Calculated properties

Calculations on CuSbS4 [C2/c] with HISS yield a calculated band gap of 1.90 eV.
With PBEsol, we obtain for PbAg2SiTe4 [I-42m] (remark: without LO-TO splitting) a top optical phonon of 329 cm-1.
With PET-OMat-S+D3(BJ) (machine-learned potential), we obtain for Li3Ba2SrP3 [R32] a shear modulus (Hill average) of 25.77 GPa, a Young's modulus (Hill average) of 64.26 GPa, a highest zone-centre vibration of the computed cell of 413.4 cm⁻¹, an energy of mixing from LiSrP and LiBaP in the P-6m2 structure of 6.853 meV/atom, a Poisson's ratio (Hill average) of 0.247 and a longitudinal speed of sound in a polycrystal of 4.533 km/s.
With PBEsol, we obtain for CoCu2Br4 [I-42m] an elastic Debye temperature of 177.1 K.
Calculations on SnPbSeS [Pmm2] with r²SCAN yield a highest zone-centre vibration of the computed cell of 203.2 cm⁻¹.
With MS0, we obtain for In2La3 [I4/mmm] an energy of formation of -0.45 eV/atom.
Calculations on PtSn3S6Se2 [P3m1] (uniaxial strain ε = -1.2% along [11-20]) with r2SCAN+D3(BJ) yield a volume of 22.7 Å³/atom.
Calculations on Al4SrO7 [C2/c] (uniaxial strain ε = +1% along [010]) with PBEsol yield an energy relative to the unstrained cell of 0.632 meV/atom and a uniaxial stress, positive in tension of 1.560 GPa.
With HSE06, we obtain for AgPd3 [Cmmm] (remark: doubtful: it includes the strain energy of another functional's geometry) an energy of formation of -0.06 eV/atom.
With SevenNet-0 (machine-learned potential), we obtain for Al2Au3Ta [P4/mmm] a bulk modulus of 132 GPa.
With PET-OMat-S (machine-learned potential), we obtain for Ni5Au [Cmmm] a volume of 12.0 Å³/atom.
Calculations on Gd2Si2O7 [C2/m] ((100) in-plane biaxial strain of +0.75%) with MACE-MPA-0 (machine-learned potential) yield a lowest optical phonon at the zone centre (negative if imaginary) of 73.75 cm⁻¹.
With r²SCAN, we obtain for Sn2Cu2Ca [C2/m] (uniaxial strain ε = -0.5% along [001]) a longest distance from Ca to its first shell of neighbours of 3.831 Å and a mean transverse strain of 0.171 %.
Calculations on Rh2Zn [Fd-3m] (in the unit cell of MgRh2) with r²SCAN yield a mean distance to the nearest neighbour of 2.706 Å and a mean distance from the Zn site to its 16 nearest neighbours of 3.034 Å.
Calculations on Al2ZnPtY [I4mm] with HSE06 yield a density of states within about 0.2 eV of the Fermi level of 0.407 states/eV per atom.
Calculations on Pb3Sn2Se2Te3 [R3m] (uniaxial strain ε = -2.4% along [1-100]) with rSCAN yield a calculated smallest direct gap of 0.458 eV.
Calculations on Ag2AuTlTiSe4 [P-42m] with HSE06 yield a volume of 29.0 Å³/atom.
Calculations on GaNaRb2I4 [P2/m] with PET-MAD-S 1.6 (machine-learned potential) yield a volume of 41.9 Å³/atom.
With PBEsol, we obtain for RuCaBa2Se6 [I4/m] a transverse speed of sound in a polycrystal of 1.576 km/s and an elastic Debye temperature of 177.5 K.
With r²SCAN, we obtain for Pt4NiAu [P4/mmm] (remark: doubtful) a lowest optical phonon at the zone centre (negative if imaginary) of 52.99 cm⁻¹.
With HSE06, we obtain for InGaTe2 [I4/mcm] a calculated band gap of 0.00 eV.
With r2SCAN+D3(BJ), we obtain for AlPSiSe [P3m1] an energy of formation of -0.47 eV/atom.
With PBEsol, we obtain for InZr2 [P63/mmc] an energy of formation of -0.31 eV/atom.
With r²SCAN, we obtain for Ti2GeSi3 [P4/mmm] an energy of formation of -0.27 eV/atom.
With rVV10, we obtain for HBiS2 [C2/m] a hole mass (harmonic mean over directions) of 0.307 m_e and a highest zone-centre vibration of the computed cell of 2509 cm⁻¹.
Calculations on delta′-Ti2N ((100) in-plane biaxial strain of -3%) with SOGGA11 yield a volume of 12.4 Å³/atom. When unstrained Ti2N (I41/amd) is measured, the volume is 12.58 Å³/atom (diffraction).
Calculations on CaNa2GeCl6 [R3] (-2.25% (0001) biaxial strain, out-of-plane dimension fixed) with PBEsol yield an energy relative to the unstrained cell of 5.396 meV/atom and a mean in-plane stress, positive in tension of -1.591 GPa.
With HSE06, we obtain for YRbSe2 [R-3m] a calculated smallest direct gap of 3.658 eV.
With r2SCAN+rVV10, we obtain for GaIn2F5 [I4mm] (uniaxially strained by +2% along [110], zero transverse strain) a lowest optical phonon at the zone centre (negative if imaginary) of 45.49 cm⁻¹.
With rVV10+SOC, we obtain for MoS2 [R-3m] a density of states within about 0.2 eV of the Fermi level of 0.462 states/eV per atom.
Calculations on PtHgCl6 [C2/m] (uniaxial strain ε = +3% along [001]) with HSE06+D3 yield a volume of 25.9 Å³/atom.
With HSEsol, we obtain for ordered Mg0.5Cd0.5Se [P-4m2] ((001) in-plane biaxial strain of -1.2%) a calculated smallest direct gap of 2.323 eV.